Simulation summary

r²SCANh predicts that Li2LuNaP2 [No. 164] has a calculated band gap of 1.22 eV. GGA-PBEsol gives Co4GeMn2Si [No. 123] (+2% (001) biaxial strain, out-of-plane dimension fixed) a calculated band gap of 0.00 eV. When P (black phosphorus (orthorhombic), Cmce) is measured, the band gap is 0.33 eV (4.4 K, scanning tunneling spectroscopy). GW (G0W0@PBE) predicts that P [No. 139] has a calculated band gap of 0.00 eV. rVV10 gives C20H18 [No. 5] (+3.6% (001) biaxial strain, out-of-plane dimension fixed) a calculated band gap of 2.89 eV. HSE gives Ni2In3 [P-3m1] (+2.4% uniaxial strain along [0001], other dimensions held) a calculated band gap of 0.00 eV. HSE predicts that HfN4Sc3 [No. 65] (under uniaxial strain of -3% in the [001] direction, other dimensions fixed) has a calculated band gap of 0.00 eV. DSH predicts that AgLa2LiO2Te2 [No. 115] has a calculated band gap of 2.89 eV. HSE12s predicts that Mn2N [No. 60] (FM) has a calculated band gap of 0.00 eV.